Computed values

In$_{3}$Al$_{2}$GaN$_{5}$As (space group Cm) / r2SCAN / volume per atom 14.7 Å³/atom
Ba$_{2}$Mg$_{4}$CoPt (space group Pm) / PBEsol+DMFT / highest long-lived on-site d-electron moment in the paramagnetic (PM) phase 0.731 μB / largest instantaneous d-shell magnetic moment 1.384 μB / effective mass enhancement 1.542
1T''-niobium ditelluride, +4.5% (010) biaxial strain / MACE-MPA-0 (machine-learned potential) / volume per atom 29.9 Å³/atom [experiment: unstrained NbTe2 (C2/m): volume = 26.20 Å³/atom (diffraction)]
NbAlF$_{3}$ (space group Pm$\bar{3}$m) / r2SCAN / mean density of states in a window of roughly ±0.2 eV centred on E$_{F}$ 1.312 states/eV per atom